First-principles data

Compound; Space group; System; Method; Remark; Calculated band-gap energy [eV]; observed
Ga6Se5S; -; two-dimensional crystal; rev-vdW-DF2; -; 1.77; -
CoNiSi2; No. 31; +2% biaxial strain in the (100) plane, other dimensions held; GGA-PBE; -; 0.00; -
ZrPt3Si4; No. 6; -; WC; -; 0.00; -
NbCrSi; No. 189; -; GGA-PBEsol; -; 0.00; -
Ba2TiSnO6; No. 225; +2.25% biaxial strain in the (110) plane, other dimensions held; GGA-PBE; -; 2.27; -
ordered NiSe0.5S0.5; No. 187; -; HSE03; -; 0.00; -
MoRu3; No. 194; +1.5% biaxial strain in the (0001) plane; r²SCAN; -; 0.00; -
Ru6PbGe; No. 187; -; optB88-vdW; -; 0.00; -
HfTiZr2O8; No. 121; -; HSEsol; -; 5.03; -
D022 NbPd3; I4/mmm; +0.8% biaxial strain in the (100) plane; vdW-DF-C09; -; 0.00; -
NaRuO2; R-3m; -1.5% uniaxial strain along [0001]; GGA-PBE; -; 0.00; -
SiGe; Pmm2; -; GW (G0W0 from PBE); -; 0.99; Si0.5Ge0.5 (alloy, amorphous): optical gap 1.43 eV (film, hydrogenated a-Si,Ge:H, about 50 at.% Ge, magnetron sputtered, Tauc plot)
WC-type NbN; No. 187; +1% biaxial strain in the (0001) plane, other dimensions held; GGA-PBE; -; 0.00; unstrained NbN (δ, cubic, Fm-3m): band gap 0 eV (a metal, no gap)
SnCSe4; No. 5; at 7.5 GPa; HSE; -; 0.00; -
PbGeSiO6; No. 3; -; GGA-PBE; -; 1.53; -
Sn2C3; No. 160; -; LDA; -; 0.00; -
VWN2; No. 164; -; GGA-PBEsol; -; 0.00; -
TiSi2C3; No. 119; +1% biaxial strain in the (001) plane; GW (G0W0 from PBE); -; 1.34; -
ordered MoSe1.5Te0.5; No. 31; -; HSE; -; 1.18; MoSe1.5Te0.5 (alloy, P63/mmc): optical gap 1.42 eV (1 layer, photoluminescence peak)
MnP-type PdGe; -; -; revTPSS; -; 0.00; -
Hf3Mn; No. 123; -; GGA-PBE; -; 0.00; -
Ba3Ge2; No. 96; on the lattice of Ba3Sn2; HSE; doubtful: the step to a band edge, which was taken from another method's bands, may not hold here; 0.62; -
InFe3O6; No. 146; -; HSE; -; 3.32; -
Cd2InGaO5; No. 194; +1.6% biaxial strain in the (10-10) plane; HSE06@PBE; -; 1.50; -
wurtzite AlAs; -; -; GW (G0W0 from LDA); -; 2.20; AlAs (zincblende, F-43m): band gap 2.15 eV (300 K, indirect)
CrNbSe4; -; two-dimensional crystal, +1.2% biaxial strain in its plane; HSE; -; 0.00; -
Sn2SbVO6; Pmm2; on the lattice of Pb2SbVO6; SCAN; -; 0.00; -
CuAu-ordered GaSb0.5As0.5; -; +2.25% biaxial strain in the (100) plane, other dimensions held; GGA-PBE; -; 0.00; unstrained GaSb0.5As0.5 (alloy, F-43m): band gap 0.81 eV
Li2BiNbO6; No. 146; -; WC; -; 1.62; -
K2GeAs2; Ibam; +3% biaxial strain in the (001) plane, other dimensions held; HSE06@PBE; -; 1.50; -
Rb4HfSe4; P-43m; -; HSE; -; 3.56; -
Ti2NiCu; No. 11; -; rev-vdW-DF2; -; 0.00; -